Formula; Symmetry; measured; Method; Result
Nb2Tl5S4Br9; Immm; -; r²SCAN+rVV10; bulk modulus B 24 GPa
Al9Zn3S16; R3m; -; r²SCAN; "average QTAIM atomic volume of Zn 13.3 Å³; average QTAIM atomic volume of Al 4.8 Å³; average QTAIM atomic volume of S 26.2 Å³"
Y10FeAl3; P63/mmc; -; r²SCAN; "dNN(Y–Fe) 2.76 Å; dNN(Y–Al) 3.05 Å"
Ag2CeBaCl8; P-1; -; r²SCAN+rVV10; a-axis electron effective mass 8.3 m_0
SnGa3Zn3; P63/mmc; -; r²SCAN; "imaginary part of the dielectric constant due to interband transitions at 0.5 eV 152; imaginary part of the dielectric constant due to interband transitions at 0.75 eV 106; imaginary part of the dielectric constant due to interband transitions at 1 eV 96; imaginary part of the dielectric constant due to interband transitions at 1.25 eV 86; imaginary part of the dielectric constant due to interband transitions at 1.5 eV 62; imaginary part of the dielectric constant due to interband transitions at 2 eV 28"
NiBiSbO6; P42nm; -; r²SCAN+U; "occupation n_6s per Bi atom 1.0; occupied Bi 6s band center relative to the valence band maximum -9.29 eV; occupation n_6p per Bi atom 1.1; occupied Bi 6p band center relative to the valence band maximum -4.46 eV; occupation n_3d per Ni atom 8.2; occupied Ni 3d band center relative to the valence band maximum -2.09 eV"
TiSrH5; Pnma; -; r²SCAN; "elastic constant C11 67.6 GPa; elastic constant C12 24.2 GPa; elastic constant C13 35.0 GPa; elastic constant C22 90.6 GPa; elastic constant C23 29.3 GPa; elastic constant C33 108 GPa"
Cs3Re4O16P3; P-43m; -; r²SCAN; electron band mass 10.00 m_0
anti-Ruddlesden-Popper Bi2Ba4O; -; -; r²SCAN+rVV10; "bandgap pressure coefficient αP -45.5 meV/GPa; theoretical band gap volume deformation potential 1.69 eV; theoretical direct-gap volume deformation potential aV 1.69 eV; B 37.1 GPa"
CoTh2B10; Pbam; volume = 10.16 Å³/atom (diffraction); r²SCAN; volume 10 Å³/atom
LuBa3B9O18; P63/m; -; r²SCAN; enthalpy of formation -2.9 eV/atom
BaNaIF2; P4mm; -; r²SCAN+rVV10 shifted to the HSE06 gap; "ordinary refractive index at 589 nm 1.69; nc(589 nm) 1.65"